Calculated properties

Q: What does GGA-PBEsol give for tetragonal Mo6IrCu (P4/mmm)?
A: The lowest optical phonon at the zone centre (negative if imaginary) is 118.8 cm⁻¹, the resistivity from phonons at 300 K (in the basal plane) is 15.73 μΩ cm, the resistivity from phonons at 300 K (along c) is 19.18 μΩ cm, the electron-phonon coupling constant λ is 0.681 and the electrons' mean free path at 300 K is 4.448 nm.

Q: What does LDA give for tetragonal AgAuGa2Se4 (I-4) (remark: doubtful: it includes the strain energy of another functional's geometry)?
A: The formation energy is -0.3 eV/atom.

Q: What does GGA-PBEsol give for famatinite Cu3SbS4 (I-42m) (+2.4% biaxial strain in the (100) plane) (remark: without LO-TO splitting)?
A: The highest zone-center phonon frequency is 298 cm-1.
As measured, Cu3SbS4 (I-42m) has a highest zone-centre phonon of 344 cm⁻¹ (film, Raman).

Task: estimate the r2SCAN+D3(BJ) result for monoclinic ordered BCl1.5I1.5 (Pm) (at 1.5 GPa).
Answer: volume 29 Å³/atom